Computed values

Q: What does PBEsol give for In2Al5As4Bi3 (R3m)?
A: The C44 is 19.28 GPa, the Hill-averaged Poisson ratio is 0.309, the polycrystalline longitudinal sound velocity is 3.878 km s⁻¹, the isotropic aggregate VS is 2.038 km s⁻¹ and the ΘD (elastic) is 223.5 K.

Task: estimate the SevenNet-0 (machine-learned potential) result for ordered PbSi0.25Ge0.75 (P3m1) (remark: without LO-TO splitting).
Answer: highest phonon wavenumber at q = 0 (without LO–TO splitting) 287 cm⁻¹

Task: estimate the HSE06 result for ZrHfAlC (P-3m1) (using the ZrNbAlC cell parameters).
Answer: calculated bandgap energy 0.00 eV

Q: What does HSE06 give for KBe2BO3F2 (R32)?
A: The calculated bandgap energy is 8.13 eV.
Experimentally, KBe2BO3F2 (R32) has an optical gap of 8.43 eV (UV absorption edge).

Q: What does r2SCAN give for Co5PtCu6 (P-62m)?
A: The net spin moment is 0.81 μB per atom.

Q: What does LDA give for MoV2N (C2/m) (remark: doubtful: it includes the strain energy of another functional's geometry)?
A: The E_f is -0.79 eV atom⁻¹.

Task: estimate the PET-OMat-S (machine-learned potential) result for YTi2Mn3 (P4/mmm) (using the YTi2Ru3 cell parameters).
Answer: lowest q = 0 optical phonon frequency ν_opt (minus sign if imaginary) 82.02 cm⁻¹

Task: estimate the r2SCAN result for HfSiO4 (I41/amd) (+2% biaxial strain in the (001) plane).
Answer: mean atomic volume 11.1 Å³/atom
In the lab, unstrained HfSiO4 (I41/amd) shows a volume of 10.73 Å³/atom (diffraction).

Task: estimate the r2SCAN result for cubic ZrO2 (Fm-3m).
Answer: energy per atom referenced to the P42/nmc structure 28.71 meV/atom

Task: estimate the r2SCAN result for CoPtGe2Si2 (R-3m) (using the CoNiGe2Si2 cell parameters).
Answer: ab-plane electron-phonon resistivity at 300 K 11.43 μΩ cm, c-axis resistivity due to electron-phonon scattering at 300 K 16.75 μΩ cm, electron-phonon coupling parameter 0.298 and electronic mean free path ℓ at 300 K 13.99 nm

Q: What does HSE06 give for NaZn2AlTe4 (I-42m)?
A: The E_f is -0.68 eV atom⁻¹.

Task: estimate the PBEsol result for ordered Ba0.5Sr0.5O2 (Cmmm) ((100) plane strained biaxially by -0.5%).
Answer: strain energy 0.554 meV/atom and average in-plane stress (tensile positive) -0.875 GPa

Task: estimate the r2SCAN+D3(BJ) result for TeBiI (P3m1) (remark: doubtful).
Answer: direction-averaged lattice contribution to the thermal conductivity at 300 K 2.235 W m-1 K-1, lattice contribution to the c-axis thermal conductivity at 300 K 0.674 W m-1 K-1 and direction-averaged lattice contribution to the thermal conductivity at 300 K with every element isotopically pure 2.250 W m-1 K-1
When it is measured, the thermal conductivity is 1 W/(m K) (polycrystal, 300 K, less the electrons' part, laser flash with Dulong-Petit heat capacity).

Task: estimate the rVV10 result for LiScNiGe (F-43m).
Answer: bulk elastic modulus 98 GPa

Task: estimate the MEAM (force field) result for B20 PdAl.
Answer: mean atomic volume 13.6 Å³/atom

Task: estimate the HSE06 result for CoPdPt2Ni4Ge2Si2 (I4mm).
Answer: electronic DOS in a window of about ±0.4 eV centered on the Fermi energy 0.212 states/eV per atom, Voigt–Reuss–Hill shear modulus 73.79 GPa, Young's modulus E in the Hill approximation 198.2 GPa, highest Γ-point phonon frequency of the simulation cell 416.4 cm⁻¹, alloy formation enthalpy from the P4mm parent compounds PdPtNi2GeSi and CoPtNi2GeSi -10.61 meV/atom and Hill-averaged Poisson ratio 0.343

Q: What does SevenNet-0 (machine-learned potential) give for Mn5Ru (Cmmm) (remark: doubtful: it relaxed to a cell whose proportions differ from the given one's by over 8%)?
A: The lowest q = 0 optical phonon frequency ν_opt (minus sign if imaginary) is 101.8 cm⁻¹.

Q: What does r2SCAN+rVV10 give for InHBr2 (P6_3/mmc)?
A: The mean atomic volume is 20.9 Å³/atom.

Task: estimate the LDA result for Li2AlIrO4 (P2/m) ((100) plane strained biaxially by -1%).
Answer: calculated smallest valence-to-conduction band gap at the same k-point 1.672 eV

Q: What does r2SCAN give for SnAgSb (P4/nmm)?
A: The volumetric mass density is 7.610 g/cc, the average nearest-neighbor distance is 3.041 Å, the lattice parameter along the a axis is 4.351 Å, the unit cell dimension c is 8.030 Å and the mean bond length between the Sn site and its 9 nearest neighbours is 3.277 Å.

Q: What does LAK give for TiVW2 (P4/mmm)?
A: The electronic DOS in a window of about ±0.2 eV centered on the Fermi energy is 1.246 states/eV per atom and the average vF is 4.264 10⁵ m/s.

Q: What does rMGGAC give for Heusler FeCo2Ge?
A: The electronic DOS in a window of about ±0.2 eV centered on the Fermi energy is 0.150 states/eV per atom, the average vF is 10.12 10⁵ m/s, the electron spin polarization in an energy window around EF is 99.85 % and the maximum local spin moment is 3.171 μB.

Task: estimate the PBEsol result for BeHgSn2As4 (I-4).
Answer: E_f -0.06 eV atom⁻¹

Q: What does HSE06 give for Sr2TiRuO6 (I4/m) (at 10 GPa)?
A: The maximum local spin moment is 1.481 μB.